First-principles data

crystal	symmetry	case	functional	remark	result	experiment
GaCd2CuTe4	I-42m	(101) face	DFT (r2SCAN)	-	E_surf 0.4 J/m^2	-
popovite (Cu5O10As2)	-	-	Boltzmann equation in r2SCAN+U	-	κ_C/(κ_P + κ_C) at T = 300 K (r2SCAN+U phonon BTE) 18.00 %; average frequency-normalised phonon broadening at 300 K at the r2SCAN+U level 4.0 %	-
GaY2S	Cmcm	temperature: 300, grain: 1	Boltzmann equation in r2SCAN+rVV10	without scattering by electrons; metallic, and in good metals electrons carry most of the heat; the lattice part leaves out scattering by electrons, so may be too high	average κ_L at 300 K (BTE, r2SCAN) 12.24 W/m-K; worst-direction phonon thermal conductivity k_ph at 300 K (Boltzmann transport, r2SCAN) 6.68 W/m-K; max/min LTC anisotropy at 300 K (DFT-r2SCAN + BTE) 2.47; direction-averaged κ_L (r2SCAN, phonon BTE, 300 K, grain size 1 nm) 0.596 W/m-K	-
Ca2Si3	Cmcm	-	DFT (r2SCAN)	-	net magnetic moment μ 0.0 Bohr magnetons per atom	-
Al2Zn3Ag4	P-1	(001) face	DFT (r2SCAN)	-	E_surf 0.8 J/m^2	-
Al4Y2Sr6O15	C2	-	hybrid DFT (HSE06)	-	calculated minimum direct energy gap 5.82 eV; calculated band-gap energy (incl. SOC) 5.73 eV; mass per unit volume 4.50 g/cc; formation energy with respect to competing phases -4 meV atom⁻¹	-
SnH6S2Cl6	P213	(100) surface	r2SCAN+rVV10	-	E_surf 0.2 J/m^2	-
Ga3InO6	Cm	-	DD-r2SCANH with spin-orbit coupling	-	calculated VBM–CBM gap 4.9 eV	In0.5Ga1.5O3 (alloy, monoclinic beta-Ga2O3 type (dominant), C2/m): band gap = 4.55 eV (film)
Sn4Cu3BaO12	Im-3	-	hybrid DFT (HSE06)	-	highest Γ-point phonon frequency without LO–TO splitting (HSE06) 673 cm^-1; HSE06 differential Raman cross section per unit volume of the most intense peak above 50 cm⁻¹ 24.5 10⁻⁹ per cm and steradian; HSE06 differential Raman cross section per unit volume summed over all non-LO lines above 50 cm⁻¹ 83.8 10⁻⁹ per cm and steradian; fraction of the total integrated Raman intensity in the strongest peak (HSE06) 29 %	-
GaCo5	P-62m	-	DFT (r2SCAN)	-	compression modulus 205 GPa	-
Ga3Ti7Hf3Sb3	P-62m	-	DFT (r2SCAN)	-	modulus of rigidity (G) 65 GPa; Young's modulus (Y) 167 GPa	-
η-Sn4Au	Ccce	-	DFT (r2SCAN)	-	compression modulus 61 GPa	-
InCd2CuS4	I-42m	-	DFT (r2SCAN)	-	EPC constant λ at a p-type doping level of 0.05 holes/atom (r2SCAN) 0.121; logarithmic average phonon frequency ω_log at 0.05 holes per atom in r2SCAN 10.3 meV; r2SCAN superconducting transition temperature from anisotropic theory with 0.05 holes per atom 0.0 K; r2SCAN superconducting transition temperature at a doping of 0.05 holes per atom 0.0 K	-
ErFe2B2	I4/mmm	-	DFT (r2SCAN)	-	modulus of rigidity (G) 101 GPa; Young's modulus (Y) 253 GPa	-
CoBaO2	P3_121	-	r2SCAN with the gap of HSE06, with independent particles	-	thin-film extinction coefficient (k) at λ = 365 nm 0.30; n_film(365 nm) 2.33	-
Tb2SeS	I4_1/amd	-	linear response in r2SCAN	-	electron-phonon coupling parameter λ_el-ph 0.87	-
Ni4LiO5	I4/m	-	r2SCAN+U	-	net magnetic moment μ 0.0 Bohr magnetons per atom	-
BeCd3Te4	I-42m	-	HSEsol	-	calculated minimum direct energy gap 2.03 eV; calculated band-gap energy (incl. SOC) 1.73 eV; mass per unit volume 5.85 g/cc; formation energy with respect to competing phases 18 meV atom⁻¹	-
RbNa3Hg4	Pmma	-	DFT (r2SCAN)	-	enthalpy of formation -0.2 eV per atom	-
Pd3Te4	P-3m1	-	r2SCAN+rVV10	-	E_exf 53.4 meV Å⁻²; exfoliation energy without dispersion correction 30.1 meV Å⁻²	-
emplectite CuBiS2	-	-	DFT (r2SCAN)	-	compression modulus 56 GPa	-
eta-Zn2Mg	-	-	DFT (r2SCAN)	-	modulus of rigidity (G) 42 GPa; Young's modulus (Y) 107 GPa	shear modulus = 32.6 GPa (single crystal, Hill average of measured single-crystal elastic constants), Young's modulus = 68.65 GPa (hexagonal Laves, polycrystal)
Ga7Fe5Nd	Imm2	-	DFT (r2SCAN)	-	V/N 15 A^3/atom	-
In2SnSe	I-42d	-	hybrid DFT (HSE06)	-	cutoff MFP giving half of the total lattice thermal conductivity at 300 K by the BTE with the HSE06 hybrid functional 86.9 nm; relative contribution of four-phonon processes to the scattering of heat-carrying modes at 300 K, from the Boltzmann transport equation with HSE06 15.0 %	-
Ir5TiSc2B2	P4/mbm	(100) face	DFT (r2SCAN)	-	E_surf 2.6 J/m^2	-
Hf2AsTe2	R-3m	-	Meep, on r2SCAN	-	dense-line contrast of the mask 96.4 %; two-pitch best-focus delta of the mask 5.9 nm	-
beta-VAgO3	Cm	-	an independent-particle absorption spectrum (r2SCAN+rVV10, shifted to HSE06's gap)	-	calculated absorption onset offset E_onset − E_g 0.16 eV; birefringence value (Δn) at λ = 589 nm 0.268; real part of the complex refractive index at 589 nm 2.70	-
InSc3Se6	R3	-	DFT (r2SCAN)	-	aa component of the lattice thermal conductivity tensor at 300 K (BTE with r2SCAN force constants) 1.69 W/m-K; component of the lattice thermal conductivity tensor along b at 300 K (DFT-r2SCAN, BTE) 1.69 W/m-K; lattice thermal conductivity along the c axis at 300 K (BTE, r2SCAN) 2.21 W/m-K; Λ at κ_cum/κ_L = 0.5 (r2SCAN phonon BTE, 300 K) 28.3 nm; directionally averaged lattice thermal conductivity κ_l at 300 K for a monoisotopic composition (Peierls–Boltzmann equation, r2SCAN) 1.88 W/m-K; r2SCAN BTE 4ph share of heat-carrying phonon scattering at T = 300 K 7.0 %	-
Th6Cd23	Fm-3m	-	DFT (r2SCAN)	-	enthalpy of formation -0.2 eV per atom	-
chalcopyrite AlCuTe2	-	-	derived from first-order quasi-harmonic phonons in HSE06 (with r2SCAN's k-mesh correction)	-	mean linear CTE mismatch with 17 × 10⁻⁶/K at 300 K (HSE06) 7.27 ppm/K	-
AlGaSb2	P-4m2	-	DFT (r2SCAN)	-	ion-clamped dielectric constant 12.54; min. optical phonon freq. (Γ point) 65 cm^-1; highest phonon frequency at Γ with the non-analytical term correction 337 cm^-1; mean infrared-active phonon frequency 246 cm^-1	-
Ag2Br3	R-3c	-	r2SCAN+rVV10	-	net magnetic moment μ 0.0 Bohr magnetons per atom	-